{"compound": "ordered Na0.5Li0.5NbO3", "space_group": "#146", "method": "DFT-PBEsol", "volume [Å³ per atom]": 11}
{"compound": "antifluorite magnesium germanide", "method": "PET-OMAD-S (machine-learned potential)", "volume [Å³ per atom]": 21}
{"compound": "HfFe4Al8", "space_group": "#139", "method": "DFT-PBE", "volume [Å³ per atom]": 14}
{"compound": "zirconium dihydride", "space_group": "#141", "method": "MACE-MPA-0 (machine-learned potential)", "remark": "doubtful: it relaxed to a cell whose proportions differ from the given one's by over 8%", "volume [Å³ per atom]": 12, "experiment": "ZrH2 (I4/mmm): volume 9.13 Å³/atom (diffraction)"}
{"compound": "3R-niobium diselenide", "space_group": "#160", "method": "PBE+D3(BJ)", "volume [Å³ per atom]": 21, "experiment": "volume 21.62 Å³/atom (diffraction)"}
{"compound": "KCrV2O7", "space_group": "#13", "method": "PBE+U", "volume [Å³ per atom]": 13}
{"compound": "AuAgZn2", "space_group": "#225", "method": "DFT-PBE", "volume [Å³ per atom]": 16, "experiment": "volume 15.60 Å³/atom (diffraction)"}
{"compound": "h-boron nitride", "method": "GFN1-xTB (tight binding)", "volume [Å³ per atom]": 9, "experiment": "volume 9.04 Å³/atom (diffraction)"}
{"compound": "zincblende mercuric telluride", "system": "-1.6% uniaxial strain along [110]", "method": "DFT (LDA)", "volume [Å³ per atom]": 34, "experiment": "unstrained HgTe (F-43m): volume 34.01 Å³/atom (diffraction)"}
{"compound": "LuAuSn", "space_group": "#186", "system": "at 6 GPa", "method": "DFT-PBEsol", "volume [Å³ per atom]": 21, "experiment": "LuAuSn (F-43m) at ambient pressure: volume 23.58 Å³/atom (diffraction)"}
{"compound": "ZrWN2", "space_group": "#174", "system": "-3% biaxial strain in the (0001) plane", "method": "DFT-r2SCAN", "volume [Å³ per atom]": 11}
{"compound": "H2PbAlO2F3", "space_group": "P-1", "system": "-2.4% biaxial strain in the (001) plane", "method": "DFT-PBE", "volume [Å³ per atom]": 11, "experiment": "unstrained H2PbAlO2F3 (P-1): volume 11.03 Å³/atom (diffraction)"}